Simulation summary

NaMg2AlS4 in I-42m | PET-MAD-S 1.6 (machine-learned potential) | G_Hill: 18.42 GPa | Young's modulus E in the Hill approximation: 49.38 GPa | elastic constant C11: 79.29 GPa | elastic constant C12: 40.67 GPa | elastic constant C13: 45.80 GPa | elastic constant C33: 52.23 GPa
zinc-blende ZnSe | GGA-PBEsol | G_Hill: 28.71 GPa | Young's modulus E in the Hill approximation: 75.19 GPa | E − EWZ: -4.60 meV atom⁻¹ | Poisson's ratio from the Hill-averaged bulk and shear moduli: 0.309 | longitudinal acoustic velocity (polycrystalline average): 4.401 km/s; vs experiment: shear modulus = 28.9 GPa (polycrystal, ultrasonic pulse-echo overlap), Young's modulus = 69 GPa, Poisson's ratio = 0.306 (polycrystal, ultrasonic pulse-echo overlap), longitudinal speed of sound = 4.58 km/s
AgSnSb in F-43m | PBEsol+D3 | G_Hill: 14.51 GPa | Young's modulus E in the Hill approximation: 40.84 GPa | elastic constant C11: 106.2 GPa | elastic constant C12: 56.92 GPa | elastic constant C44: 10.02 GPa | Poisson's ratio from the Hill-averaged bulk and shear moduli: 0.407
tetragonal Mn4RhAu3 in I4/mmm | SevenNet-0 (machine-learned potential) (remark: not the ground state) | G_Hill: 17.88 GPa | Young's modulus E in the Hill approximation: 51.18 GPa | elastic constant C11: 123.4 GPa | elastic constant C12: 119.9 GPa | elastic constant C13: 133.6 GPa | elastic constant C33: 170.0 GPa
triclinic Ag2InAlSeS3 in P1 | PET-OMat-S (machine-learned potential) | G_Hill: 16.78 GPa | Young's modulus E in the Hill approximation: 45.60 GPa | Poisson's ratio from the Hill-averaged bulk and shear moduli: 0.359 | longitudinal acoustic velocity (polycrystalline average): 4.084 km/s | polycrystalline transverse sound velocity: 1.918 km/s | θD^el: 222.1 K
trigonal Cd5ZnSe3Te3 in P3m1 | GGA-PBEsol | G_Hill: 15.20 GPa | Young's modulus E in the Hill approximation: 41.17 GPa | elastic constant C11: 67.98 GPa | elastic constant C12: 38.04 GPa | elastic constant C13: 32.42 GPa
cubic Sc3GaPb in Pm-3m | DFT-LDA | G_Hill: 39.31 GPa | Young's modulus E in the Hill approximation: 97.92 GPa | elastic constant C11: 173.8 GPa | elastic constant C12: 9.29 GPa | elastic constant C44: 22.77 GPa | Poisson's ratio from the Hill-averaged bulk and shear moduli: 0.246
rhombohedral ordered MgSe0.4Te0.6 in R3m | MACE-MPA-0+D3(BJ) (machine-learned potential) | G_Hill: 13.98 GPa | Young's modulus E in the Hill approximation: 38.23 GPa | elastic constant C11: 70.94 GPa | elastic constant C12: 38.08 GPa | elastic constant C13: 33.90 GPa | elastic constant C33: 79.89 GPa
tetragonal Zr2TiMoN4 in I4/mmm | SevenNet-0 (machine-learned potential) | G_Hill: 61.40 GPa | Young's modulus E in the Hill approximation: 170.8 GPa | elastic constant C11: 443.2 GPa | elastic constant C12: 162.0 GPa | elastic constant C13: 160.3 GPa | elastic constant C33: 507.4 GPa
cubic CsRbNaAlH6 in F-43m | SevenNet-0 (machine-learned potential) | G_Hill: 10.71 GPa | Young's modulus E in the Hill approximation: 27.78 GPa | largest normal-mode wavenumber at the simulation cell's Brillouin-zone center: 1426 cm^-1 | mixing energy relative to Rb2NaAlH6 and Cs2NaAlH6 in the Fm-3m structure: 2.764 meV atom⁻¹ | Poisson's ratio from the Hill-averaged bulk and shear moduli: 0.297 | longitudinal acoustic velocity (polycrystalline average): 3.568 km/s
tetragonal SrPbWMoO8 in I-4 | PET-OMat-S (machine-learned potential) | G_Hill: 25.76 GPa | Young's modulus E in the Hill approximation: 68.10 GPa | elastic constant C11: 102.8 GPa | elastic constant C12: 56.58 GPa | elastic constant C13: 42.75 GPa | elastic constant C33: 88.21 GPa
tetragonal ordered MnIn0.5Al0.5 in P4/mmm | HSE (remark: doubtful) | G_Hill: 29.77 GPa | Young's modulus E in the Hill approximation: 77.10 GPa | elastic constant C11: 119.6 GPa | elastic constant C12: 29.99 GPa | elastic constant C13: 45.51 GPa | elastic constant C33: 85.10 GPa
hexagonal LaNiBi in P6_3/mmc | PET-OMat-S (machine-learned potential) | G_Hill: 24.36 GPa | Young's modulus E in the Hill approximation: 65.55 GPa | elastic constant C11: 113.8 GPa | elastic constant C12: 84.94 GPa | elastic constant C13: 43.91 GPa | elastic constant C33: 86.64 GPa
BaFeSeO6 in P312 | GGA-PBEsol | G_Hill: 48.67 GPa | Young's modulus E in the Hill approximation: 127.3 GPa | elastic constant C11: 229.5 GPa | elastic constant C12: 100.9 GPa | elastic constant C13: 58.42 GPa | elastic constant C33: 143.8 GPa
tetragonal ZrHfAg in P4/nmm | PET-OMAD-S (machine-learned potential) | G_Hill: 25.35 GPa | Young's modulus E in the Hill approximation: 69.76 GPa | elastic constant C11: 129.5 GPa | elastic constant C12: 55.41 GPa | elastic constant C13: 94.12 GPa | elastic constant C33: 108.6 GPa
trigonal Al2GaN2As in P3m1 | PET-OMat-S (machine-learned potential) | G_Hill: 46.62 GPa | Young's modulus E in the Hill approximation: 123.4 GPa | elastic constant C11: 167.4 GPa | elastic constant C12: 67.43 GPa | elastic constant C13: 93.51 GPa | elastic constant C33: 223.8 GPa
monoclinic Mg4CuAg3Al4 in P2/m | EAM (force field) | G_Hill: 27.70 GPa | Young's modulus E in the Hill approximation: 74.62 GPa | largest normal-mode wavenumber at the simulation cell's Brillouin-zone center: 352.3 cm^-1 | mixing energy relative to MgCuAl and MgAgAl in the Imma structure: -0.726 meV atom⁻¹ | Poisson's ratio from the Hill-averaged bulk and shear moduli: 0.347 | longitudinal acoustic velocity (polycrystalline average): 5.139 km/s
tetragonal KLi2BN2 in I4/mmm | PET-OMAD-S+D3(BJ) (machine-learned potential) | G_Hill: 33.92 GPa | Young's modulus E in the Hill approximation: 87.50 GPa | elastic constant C11: 108.6 GPa | elastic constant C12: 67.88 GPa | elastic constant C13: 35.73 GPa | elastic constant C33: 128.8 GPa
MgGeP2 in I-42d | r²SCAN | G_Hill: 35.73 GPa | Young's modulus E in the Hill approximation: 92.04 GPa | elastic constant C11: 113.8 GPa | elastic constant C12: 51.46 GPa | elastic constant C13: 59.01 GPa | elastic constant C33: 88.02 GPa
tetragonal AuInSn in P4_2/mmc | PET-OMAD-S (machine-learned potential) | G_Hill: 7.71 GPa | Young's modulus E in the Hill approximation: 22.26 GPa | E − E(F-43m): 0.21 meV atom⁻¹ | Poisson's ratio from the Hill-averaged bulk and shear moduli: 0.444 | longitudinal acoustic velocity (polycrystalline average): 2.778 km/s | polycrystalline transverse sound velocity: 0.881 km/s
CuSnPTe in R3m | PET-MAD-S 1.6 (machine-learned potential) | G_Hill: 21.97 GPa | Young's modulus E in the Hill approximation: 58.61 GPa | elastic constant C11: 90.81 GPa | elastic constant C12: 43.52 GPa | elastic constant C13: 38.33 GPa | elastic constant C33: 108.5 GPa
hexagonal RbTaSe2 in P-6m2 | PET-OMat-S+D3(BJ) (machine-learned potential) | G_Hill: 42.02 GPa | Young's modulus E in the Hill approximation: 104.1 GPa | elastic constant C11: 125.3 GPa | elastic constant C12: 47.52 GPa | elastic constant C13: 31.07 GPa | elastic constant C33: 128.5 GPa
tetragonal LaRhSi in P4/nmm | HSE (remark: doubtful: it relaxed to a cell whose proportions differ from the given one's by over 8%) | G_Hill: 48.78 GPa | Young's modulus E in the Hill approximation: 115.5 GPa | elastic constant C11: 187.4 GPa | elastic constant C12: 68.34 GPa | elastic constant C13: 31.92 GPa | elastic constant C33: 47.64 GPa
trigonal Cd2Hg2SSe3 in P3m1 | GGA-PBEsol | G_Hill: 14.43 GPa | Young's modulus E in the Hill approximation: 39.71 GPa | elastic constant C11: 73.65 GPa | elastic constant C12: 46.49 GPa | elastic constant C13: 38.61 GPa | elastic constant C33: 84.69 GPa
cubic ZnY3C in Pm-3m | MACE-MPA-0 (machine-learned potential) | G_Hill: 44.13 GPa | Young's modulus E in the Hill approximation: 108.8 GPa | elastic constant C11: 129.7 GPa | elastic constant C12: 36.62 GPa | elastic constant C44: 42.59 GPa | Poisson's ratio from the Hill-averaged bulk and shear moduli: 0.232
orthorhombic Rb3InI4 in Cmmm | PET-OMat-S (machine-learned potential) | G_Hill: 4.86 GPa | Young's modulus E in the Hill approximation: 12.63 GPa | Poisson's ratio from the Hill-averaged bulk and shear moduli: 0.300 | longitudinal acoustic velocity (polycrystalline average): 2.165 km/s | polycrystalline transverse sound velocity: 1.157 km/s | θD^el: 104.3 K
cubic NbAgCu4 in F-43m | PET-OMAD-S (machine-learned potential) | G_Hill: 66.67 GPa | Young's modulus E in the Hill approximation: 175.3 GPa | elastic constant C11: 222.8 GPa | elastic constant C12: 124.6 GPa | elastic constant C44: 81.78 GPa | Poisson's ratio from the Hill-averaged bulk and shear moduli: 0.314
monoclinic Pb3SSe2 in C2/m | PET-OMat-S (machine-learned potential) | G_Hill: 23.81 GPa | Young's modulus E in the Hill approximation: 61.19 GPa | Poisson's ratio from the Hill-averaged bulk and shear moduli: 0.285 | longitudinal acoustic velocity (polycrystalline average): 3.200 km/s | polycrystalline transverse sound velocity: 1.754 km/s | θD^el: 189.4 K
monoclinic Li2CdSiSe3Te in Cm | SevenNet-l3i5 (machine-learned potential) | G_Hill: 11.90 GPa | Young's modulus E in the Hill approximation: 31.58 GPa | largest normal-mode wavenumber at the simulation cell's Brillouin-zone center: 411.4 cm^-1 | Poisson's ratio from the Hill-averaged bulk and shear moduli: 0.327 | longitudinal acoustic velocity (polycrystalline average): 3.357 km/s | polycrystalline transverse sound velocity: 1.701 km/s
CdZn3SnO6 in R3m | GGA-PBEsol | G_Hill: 32.52 GPa | Young's modulus E in the Hill approximation: 90.47 GPa | elastic constant C11: 190.3 GPa | elastic constant C12: 130.7 GPa | elastic constant C13: 103.8 GPa | elastic constant C33: 188.0 GPa
triclinic KAgZnSeS in P-1 | PET-MAD-S 1.6 (machine-learned potential) | G_Hill: 8.91 GPa | Young's modulus E in the Hill approximation: 23.65 GPa | Poisson's ratio from the Hill-averaged bulk and shear moduli: 0.328 | longitudinal acoustic velocity (polycrystalline average): 2.884 km/s | polycrystalline transverse sound velocity: 1.460 km/s | θD^el: 165.1 K
trigonal ordered Hg0.25Zn0.75Se in P3m1 | PET-OMAD-S (machine-learned potential) | G_Hill: 22.74 GPa | Young's modulus E in the Hill approximation: 60.25 GPa | elastic constant C11: 85.78 GPa | elastic constant C12: 43.92 GPa | elastic constant C13: 35.89 GPa | elastic constant C33: 114.8 GPa